First-principles data

DFT (PBEsol) gives Co2ZrSi2 in I4/mmm (at 15 GPa) (remark: without LO-TO splitting) a maximum zone-center phonon frequency (no LO-TO splitting) of 577 cm⁻¹.
PET-OMAD-S (machine-learned potential) gives ordered Sn0.5Si0.5O2 in No. 82 (remark: without LO-TO splitting) a maximum zone-center phonon frequency (no LO-TO splitting) of 933 cm⁻¹.
DFT (PBEsol) gives β-Li3Sb (remark: without LO-TO splitting) a maximum zone-center phonon frequency (no LO-TO splitting) of 342 cm⁻¹.
PET-OMAD-S (machine-learned potential) gives TlGaPAs in No. 160 (remark: without LO-TO splitting) a maximum zone-center phonon frequency (no LO-TO splitting) of 327 cm⁻¹.
DFT (PBEsol) gives TiVSi2 in No. 123 (remark: without LO-TO splitting) a maximum zone-center phonon frequency (no LO-TO splitting) of 443 cm⁻¹.
DFT (PBEsol) predicts that antiperovskite Ca3NSb (remark: without LO-TO splitting) has a maximum zone-center phonon frequency (no LO-TO splitting) of 320 cm⁻¹.
DFT (PBEsol) gives MoPt in No. 51 (remark: without LO-TO splitting) a maximum zone-center phonon frequency (no LO-TO splitting) of 228 cm⁻¹.
rev-vdW-DF2 gives bulk Janus 2H-MoSSe (-1% biaxial strain parallel to (0001)) (remark: without LO-TO splitting) a maximum zone-center phonon frequency (no LO-TO splitting) of 434 cm⁻¹. Experiment gives MoSSe (P3m1) a highest zone-centre phonon of 442 cm⁻¹ (film, 1 layer, 10 K, Raman).
DFT (PBEsol) predicts that CsO in No. 194 (remark: without LO-TO splitting) has a maximum zone-center phonon frequency (no LO-TO splitting) of 812 cm⁻¹. In the lab, CsO (Immm) shows a highest zone-centre phonon of 742.5 cm⁻¹ (powder, Raman).
DFT (PBEsol) gives RbO in P63/mmc (remark: without LO-TO splitting) a maximum zone-center phonon frequency (no LO-TO splitting) of 807 cm⁻¹. In the lab, RbO (Immm) shows a highest zone-centre phonon of 782 cm⁻¹ (powder, Raman).
DFT (LDA) gives β-HgS in No. 216 (remark: without LO-TO splitting) a maximum zone-center phonon frequency (no LO-TO splitting) of 179 cm⁻¹. In experiments on HgS (F-43m), the highest zone-centre phonon is 177 cm⁻¹ (film, optical spectra).
DFT (r2SCAN) gives VGeSi in P4/nmm (remark: without LO-TO splitting) a maximum zone-center phonon frequency (no LO-TO splitting) of 377 cm⁻¹.
DFT (PBEsol) predicts that CaSnN2 in R-3m (remark: without LO-TO splitting) has a maximum zone-center phonon frequency (no LO-TO splitting) of 791 cm⁻¹.
DFT (PBEsol) predicts that CaYGeH in No. 187 (remark: without LO-TO splitting) has a maximum zone-center phonon frequency (no LO-TO splitting) of 1209 cm⁻¹.
MACE-MPA-0 (machine-learned potential) gives W3Ni in No. 221 (remark: without LO-TO splitting) a maximum zone-center phonon frequency (no LO-TO splitting) of 155 cm⁻¹.
SevenNet-l3i5 (machine-learned potential) predicts that alpha-Pt2Si (+1.12% [100]/[001] shear strain) (remark: doubtful: this method may have relaxed the cell to another structure than the given one; without LO-TO splitting) has a maximum zone-center phonon frequency (no LO-TO splitting) of 288 cm⁻¹.